Calculated properties

In the lab, PtBi (P63/mmc) shows a volume of 22.13 Å³/atom (diffraction). optB88-vdW gives cubic platinum monobismuthide in No. 221 a volume per atom of 23 A^3/atom. SevenNet-0 (machine-learned potential) predicts that monoclinic ordered Si0.5Ge0.5 in No. 8 (+1.2% biaxial strain in the (001) plane) has a volume per atom of 22 A^3/atom. PET-MAD-S 1.6+D3(BJ) (machine-learned potential) gives Bi2S3 in Pnma (-1% uniaxial strain along [010]) a strain energy of 0.549 meV atom⁻¹ and a uniaxial stress (tension positive) of -0.707 GPa. MACE-MPA-0+D3(BJ) (machine-learned potential) predicts that ZnSnO3 in P2/c has a bulk modulus B_0 of 131 GPa. optB88-vdW predicts that tetragonal AlWN in No. 129 (on the lattice of TaAlN) has a N(E) within ~0.2 eV of E_F of 0.370 states/eV per atom. In experiments on unstrained Ba2YNbO6 (Fm-3m), a = 8.441 Å (X-ray powder diffraction). In experiments on unstrained Ba2YNbO6 (Fm-3m), the density is 6.11 g/cm³. DFT-PBE predicts that cubic barium yttrium niobate in No. 225 (-0.75% uniaxial strain along [111]) has a lattice constant a of 8.495 angstrom, a density ρ of 5.986 g cm⁻³, a mean distance to the closest neighbouring atom of 2.225 angstrom, a d_min(Y–first shell) of 2.242 angstrom, a distance from yttrium to the furthest atom in its first coordination sphere of 2.242 angstrom and a mean ε_trans of 0.221 %. HSE06@PBE gives WMo3Te8 in Pmm2 a theoretical E_g (direct) of 1.270 eV. DFT-PBE predicts that trigonal AlInCu2Se4 in No. 164 (+2.25% uniaxial strain along [11-20]) has a harmonic mean of the directional hole effective masses of 0.652 m_e, a strain energy of 1.723 meV atom⁻¹ and a uniaxial stress (tension positive) of 1.011 GPa. PBE+D3(BJ) gives WVSe4 in P-6m2 (on the lattice of WVS4) a mean distance to the closest neighbouring atom of 2.460 angstrom and an average distance from the Se site to its 3 nearest neighbors of 2.460 angstrom. DFT-r2SCAN predicts that tetragonal Mn2HfSr3O9 in No. 99 (-2.25% biaxial strain in the (001) plane) has a lattice constant a of 3.861 angstrom, a c lattice constant of 11.93 angstrom, a density ρ of 6.490 g cm⁻³, a mean distance to the closest neighbouring atom of 2.047 angstrom, a d_min(Sr–first shell) of 2.581 angstrom and a distance from strontium to the furthest atom in its first coordination sphere of 3.152 angstrom. In experiments on FeNiSb (F-43m), the saturation moment per atom is 0.787 μB (C1_b half-Heusler). DFT-PBEsol gives half-Heusler FeNiSb (remark: not the ground state) a magnetic moment per atom of 1.1 μB/atom. DFT-r2SCAN predicts that orthorhombic Cu2CsI3 in No. 63 has a harmonic mean of the directional hole effective masses of 1.551 m_e. EAM (force field) gives hexagonal CuAg2Co in No. 187 a second-order elastic constant C44 of 32.25 GPa, a VRH Poisson's ratio of 0.364, a longitudinal sound speed in the polycrystalline material of 4.344 km/s, a transverse wave speed c_T in a polycrystalline solid of 2.008 km/s and a Debye temperature derived from elastic moduli of 275.7 K. HSE06@PBE gives GaAlSe3 in C2/m (at 2 GPa) a theoretical E_g (direct) of 1.095 eV. DFT-PBE gives orthorhombic PdPtTi2Si2 in No. 31 (+2.4% uniaxial strain along [001], other dimensions held) a strain energy of 8.109 meV atom⁻¹ and a uniaxial stress (tension positive) of 7.211 GPa. rev-vdW-DF2 gives rock-salt nickel monoxide (+1.5% biaxial strain in the (001) plane) (remark: not the ground state) a magnetic moment per atom of 0.7 μB/atom.